chalcopyrite (copper iron sulfide) was studied in N12 (remark: not the ground state; doubtful), where its volume per atom equals 16 Å³/atom. Experiment gives CuFeS2 (I-42d) a volume of 18.22 Å³/atom (diffraction).
Mg2Cd4S4TeSe (Cm) was studied in PBE0-1/3, where its volume per atom equals 26 Å³/atom.
Within PET-MAD-S 1.6 (machine-learned potential), CdBa (Pm-3m, no. 221) is found to have a volume per atom of 38 Å³/atom.
Within GGA-PBEsol, KRb4I5 (I4/mmm, no. 139) is found to have a volume per atom of 47 Å³/atom.
Zr2RuSi2 (Immm) was studied in PET-OMAD-S (machine-learned potential), where its volume per atom equals 16 Å³/atom.
Within r²SCAN, ScCo2Zn (Cmcm) (remark: doubtful: it relaxed to a cell whose proportions differ from the given one's by over 8%) is found to have a volume per atom of 14 Å³/atom.
Within MACE-MPA-0+D3(BJ) (machine-learned potential), Al3InP2As2 (R3m, no. 160) is found to have a volume per atom of 23 Å³/atom.
ZnCo4Ti3 (C2/m, no. 12) was studied in GGA-PBEsol, where its volume per atom equals 12 Å³/atom.
Within PET-OMAD-S (machine-learned potential), Ta2HfC2 (Immm, no. 71) is found to have a volume per atom of 13 Å³/atom.
InLaMgSiO6 (I-4, no. 82) was studied in GGA-PBEsol, where its volume per atom equals 11 Å³/atom.
HgTlCl3 (Pnma, no. 62) was studied in SevenNet-l3i5 (machine-learned potential), where its volume per atom equals 32 Å³/atom.
MgZn2Hg2S3Se2 (C2) was studied in HSE, where its volume per atom equals 24 Å³/atom.
Within HSE, SrLi4As2 (R-3m, no. 166) is found to have a volume per atom of 19 Å³/atom.
MnZr5Sb2 (I4/mcm, no. 140) was studied in SevenNet-0 (machine-learned potential), where its volume per atom equals 21 Å³/atom.
Zn4AuCdCa2 (Pm, no. 6) was studied in GGA-PBEsol, where its volume per atom equals 20 Å³/atom.
Within PET-MAD-S 1.6 (machine-learned potential), Pb2HgSnTeSe3 (Pm) is found to have a volume per atom of 29 Å³/atom.
Within r²SCAN, praseodymium cuprate (Pr2CuO4) (I4/mmm, no. 139) is found to have a volume per atom of 13 Å³/atom. In experiments on it, the volume is 13.69 Å³/atom (diffraction).
AlIn3N4 (R-3m, no. 166) was studied in r²SCAN+rVV10, where its volume per atom equals 11 Å³/atom.
Pb2Lu (I4/mmm, no. 139) was studied in r²SCAN+rVV10+SOC, where its volume per atom equals 27 Å³/atom. In experiments on it, the volume is 30.03 Å³/atom (diffraction).
BaMnPtO6 (P312) was studied in GGA-PBEsol, where its volume per atom equals 14 Å³/atom.
Rb8SiGeO8 (P1, no. 1) was studied in r²SCAN, where its volume per atom equals 21 Å³/atom.
Within MACE-MPA-0 (machine-learned potential), Cr9Co2Ir (Immm) is found to have a volume per atom of 12 Å³/atom.
Within r²SCAN+rVV10, Cr5V4 (I4/mmm, no. 139) is found to have a volume per atom of 12 Å³/atom.
Within GGA-PBEsol, PtSbAs (P21/c, no. 14) is found to have a volume per atom of 21 Å³/atom.
Within r²SCAN+D3(BJ), Hf4TiN5 (I4/m) is found to have a volume per atom of 11 Å³/atom.
CdZn2PbSSe3 (Pmm2, no. 25) was studied in PET-OMAD-S (machine-learned potential), where its volume per atom equals 26 Å³/atom.
Within MACE-MPA-0 (machine-learned potential), TiHf2La4O12 (R-3, no. 148) is found to have a volume per atom of 13 Å³/atom.
Within GGA-PBEsol, lithium oxide (Li2O) (Fm-3m, no. 225) is found to have a volume per atom of 8 Å³/atom. Measurements on it find a volume of 8.26 Å³/atom (diffraction).
SnGaFe12 (P2/m, no. 10) was studied in GGA-PBEsol, where its volume per atom equals 12 Å³/atom.
Ga3ZnSr (Fmm2, no. 42) was studied in PET-OMat-S (machine-learned potential), where its volume per atom equals 21 Å³/atom.
Within GGA-PBEsol, Sn2Ni2Sr2N (C2/m, no. 12) is found to have a volume per atom of 21 Å³/atom.
Within PET-OMat-S (machine-learned potential), Ti2Nb2MoNi (P4mm) is found to have a volume per atom of 16 Å³/atom.